DFT results

## C16H11IO (P1)
rVV10 results
orientationally averaged effective hole mass (harmonic average): 2.095 m0
shear modulus (VRH average): 3.50 GPa
Young's modulus (Voigt–Reuss–Hill average): 9.60 GPa
VRH Poisson's ratio: 0.373

## C2H4N2Se2 (P2_1/c), on the lattice of C2H4N2S2
r2SCAN meta-GGA results
remark: doubtful
orientationally averaged effective hole mass (harmonic average): 1.967 m0

## SbPbF7 (P-1)
r2SCAN+rVV10 results
orientationally averaged effective hole mass (harmonic average): 3.045 m0

## CdIn4P4S (R3m), +2% biaxial strain in the (0001) plane, other dimensions held
PBEsol+D3 results
orientationally averaged effective hole mass (harmonic average): 0.119 m0

## La3Au3Sb2AsH3 (R3)
GGA-PBEsol results
remark: doubtful: the gap is so narrow that the bands may be inverted
orientationally averaged effective hole mass (harmonic average): 0.150 m0

## Cd4GeSiO8 (P2/m)
r2SCAN meta-GGA results
remark: doubtful
orientationally averaged effective hole mass (harmonic average): 2.650 m0

## Cd7MgS6Se2 (P3m1)
GGA-PBEsol results
orientationally averaged effective hole mass (harmonic average): 0.404 m0

## Li2HgSiSe4 (I-42m)
WC results
orientationally averaged effective hole mass (harmonic average): 1.259 m0
shear modulus (VRH average): 11.87 GPa
Young's modulus (Voigt–Reuss–Hill average): 32.27 GPa
elastic stiffness constant C11: 56.22 GPa
elastic stiffness constant C12: 41.78 GPa

## PbSr4O5 (C2/m), on the lattice of BaSr4O5
GGA-PBEsol results
remark: doubtful
orientationally averaged effective hole mass (harmonic average): 3.639 m0

## C11H15CuCl2N2O2 (P1), at 4 GPa
DFT-LDA results
remark: doubtful
orientationally averaged effective hole mass (harmonic average): 3.340 m0

## ScAlCl6, 2D slab, +1.5% biaxial strain in its plane
r2SCAN meta-GGA results
remark: doubtful
orientationally averaged effective hole mass (harmonic average): 1.624 m0

## MgGa2S4 (R3m)
GGA-PBEsol results
remark: doubtful
orientationally averaged effective hole mass (harmonic average): 0.821 m0

## KCN (R3m), at 5 GPa
TM results
orientationally averaged effective hole mass (harmonic average): 3.404 m0

## C6H4Te4 (P2_1/c)
rVV10 results
remark: doubtful: the gap is so narrow that the bands may be inverted
orientationally averaged effective hole mass (harmonic average): 0.689 m0

## delafossite CuAlO2 (R-3m), -1% uniaxial strain along [0001]
GGA-PBEsol results
remark: doubtful
orientationally averaged effective hole mass (harmonic average): 2.462 m0
expt.: unstrained CuAlO2 (delafossite 3R, R-3m): hole mass 0.6 m_e (single crystal, in the basal plane, 300 K, ARPES)

## Cs2InI5 (P4/mmm)
DFT-LDA results
remark: doubtful
orientationally averaged effective hole mass (harmonic average): 0.683 m0